DFT results

Calculations on tetragonal AlIrTa (space group I4mm) with HSE06 yield a calculated band gap Eg of 0.0 eV.

With r²SCAN, we obtain for cubic ZnRbSb (space group F-43m) a volume per atom of 31 Å3/atom.

With r²SCAN0, we obtain for orthorhombic Zn2Hg2CdS5 (space group Imm2) (keeping the CdHg2Zn2Se5 lattice) a calculated lowest direct band-gap energy E_dir of 1.957 eV.

As measured, unstrained In (I4/mmm) has a plasma energy of 10.9 eV (unrestricted Drude plus two-Lorentz fit). With vdW-DF2, we obtain for body-centered tetragonal indium metal (+0.8% uniaxial strain parallel to [110]) an electronic DOS in a window of about ±0.2 eV centered on the Fermi energy of 0.660 states/eV per atom, an average vF of 10.64 10⁵ m/s, an unscreened plasma energy averaged over polarisation directions of 7.943 eV and a bulk resistivity × MFP, directional mean of 9.197 10⁻¹⁶ Ω m².

Calculations on monoclinic CrRbTeS (space group Cm) with HSE12 yield a calculated band gap Eg of 1.6 eV.

With HSE06, we obtain for tetragonal AgLi2NaI4 (space group I-42m) a calculated lowest direct band-gap energy E_dir of 4.234 eV.

With LDA, we obtain for tetragonal HgCdO2 (space group P4/mmm) an electronic DOS in a window of about ±0.4 eV centered on the Fermi energy of 0.180 states/eV per atom, a maximum phonon frequency at Γ (simulation cell) of 391.4 cm^-1 and an energy relative to the composition-weighted average of CdO and HgO in their Fm-3m forms of 0.535 meV atom⁻¹.

With r²SCAN, we obtain for cubic GaAl3Te4 (space group Pm-3m) a theoretical density of 5.502 g/cm^3, a mean nearest-neighbour distance of 2.922 Å, an a-axis lattice constant of 5.843 Å, an average distance from Ga to its 6 nearest neighbors of 2.922 Å and an average distance from Al to its 6 nearest neighbors of 2.922 Å.

Calculations on Rb2Pt (space group Fm-3m) (on the lattice of Cs2Pt) with LC-ωPBE yield a calculated lowest direct band-gap energy E_dir of 6.163 eV.

With r²SCAN+SOC, we obtain for monoclinic GaAlTl4La6 (space group C2/m) an electronic DOS in a window of about ±0.4 eV centered on the Fermi energy of 0.717 states/eV per atom.

Calculations on trigonal Os3As2 (space group P-3m1) (shear strain of +3% between the [0001] and [11-20] directions) with GGA-PBEsol yield a min. optical phonon freq. at Γ (imag. as negative) of 87.58 cm^-1.

Calculations on cubic MoWHfTa (space group F-43m) with HSE06 yield an electronic DOS in a window of about ±0.2 eV centered on the Fermi energy of 0.929 states/eV per atom and an average vF of 6.693 10⁵ m/s.

Calculations on In2GaAsSb2 (space group P3m1) (+0.75% biaxial strain in the (0001) plane) with GGA-PBEsol yield a min. optical phonon freq. at Γ (imag. as negative) of 24.20 cm^-1.

Calculations on monoclinic TiK2Cl2I4 (space group C2/m) with GGA-PBEsol (remark: doubtful) yield an electron effective mass m* of 1.16 m_0.

With GGA-PBEsol, we obtain for CaSn2Sb (space group P4/mmm) (-3% biaxial strain in the (001) plane) (remark: without LO-TO splitting) a maximum zone-center phonon frequency (no LO-TO splitting) of 200 cm^-1.

With HISS, we obtain for trigonal Ir2Fe (space group P-3m1) an electronic DOS in a window of about ±0.4 eV centered on the Fermi energy of 0.494 states/eV per atom, a spin polarization ratio near the Fermi energy of 12.23 % and a max. atomic spin moment ms of 3.596 Bohr magnetons.